DFT results

compound & symmetry & experiment & functional & cell volume per atom [Å³/atom] \\
\hline
C36H34O2 & P-1 & - & r2SCAN+rVV10 & 8.7 \\
Sc2RuZn3 & R-3m & - & r²SCAN & 16.2 \\
NaSr3Sb2H & Immm & - & r2SCAN+rVV10 & 29.2 \\
Sr3Cu2RuO9 & P-3m1 & - & r2SCAN+U & 11.7 \\
CuV2(NH3)2O6 & P2/c & - & r2SCAN+U & 10.2 \\
K2Dy2NpSe6 & C2/m & - & r2SCAN+rVV10 & 30.9 \\
NiPt & Pm & - & r²SCAN & 13.3 \\
Tl4AgSn3Br12 & Im-3m & - & r2SCAN+rVV10 & 34.6 \\
Ca2WO5 & Pnma & - & r²SCAN & 12.7 \\
Zr2MnGe2 & P4/mbm & - & r²SCAN & 18.0 \\
Hf2VPd4As4 & Pm & - & r²SCAN & 17.3 \\
Ca2LaCu6 & P6/mmm & - & r²SCAN & 19.9 \\
TiW & Cmmm & - & r²SCAN & 16.2 \\
VRh & P4/mmm & volume 13.58 Å³/atom (diffraction) & r²SCAN & 13.4 \\
YbNbF7 & P2_1/m & - & r²SCAN & 15.3 \\
K2AlP2S7 & C2/m & - & r2SCAN+rVV10 & 24.2 \\